First-principles data

compound & symmetry & functional & result & expt. \\
\hline
K2Ti4O9 & C2/m & HSE06 & calculated minimum direct energy gap 4.89 eV & band gap = 3.54 eV (optical absorption edge) \\
K$_2$AgAsCl$_6$ & Fm$\bar{3}$m & HSE06 & calculated minimum direct energy gap 3.22 eV & - \\
Nb2Pd3Se8 & Pbam & HSE06 & calculated minimum direct energy gap 1.08 eV & - \\
Li2MoF5 & I4/m & r2SCAN+U & calculated minimum direct energy gap 4.00 eV & - \\
NaTiO(PO$_4$) & Cc & PBE0 & calculated minimum direct energy gap 5.86 eV; volumetric mass density 3.32 g/cm^3 & - \\
RbKAsP2 & Fmmm & HSE06 & calculated minimum direct energy gap 1.18 eV & - \\
Cs$_2$TiW$_3$O$_{12}$ & Cm & HSE06 & calculated minimum direct energy gap 4.44 eV; bandgap calculated with spin–orbit coupling (SOC) 4.18 eV; volumetric mass density 6.45 g/cm^3 & CsTi0.5W1.5O6 (alloy, Fd-3m): band gap = 3.5 eV (diffuse reflectance) \\
MgB$_2$C$_2$ & Pbcn & HSE06 & calculated minimum direct energy gap 1.80 eV & - \\
PtI$_2$Br$_2$ & Cmmm & HSE06 & calculated minimum direct energy gap 1.12 eV & - \\
NaCdSb & Pnma & HSE06+D3 & calculated minimum direct energy gap 0.52 eV; volumetric mass density 5.69 g/cm^3; decomposition energy (negative if stable) 19 meV atom⁻¹ & - \\
ZnCN$_2$ & R3m & HSE06 & calculated minimum direct energy gap 4.53 eV; volumetric mass density 3.50 g/cm^3; decomposition energy (negative if stable) 66 meV atom⁻¹ & - \\
Au2O3 & Fdd2 & HSE06 & calculated minimum direct energy gap 2.81 eV & - \\
ScGeO$_2$N & R3m & HSE06 & calculated minimum direct energy gap 3.69 eV & - \\
Li$_2$TiS$_3$ & C2/m & HSE06 & calculated minimum direct energy gap 1.75 eV & - \\
Zn$_2$Al$_3$Sb$_3$Se$_2$ & Imm2 & HSE06 & calculated minimum direct energy gap 1.56 eV; volumetric mass density 4.54 g/cm^3; decomposition energy (negative if stable) 19 meV atom⁻¹ & - \\
Tl$_2$PdAs$_2$Se$_6$ & P$\bar{3}$ & HSE06 & calculated minimum direct energy gap 0.74 eV & - \\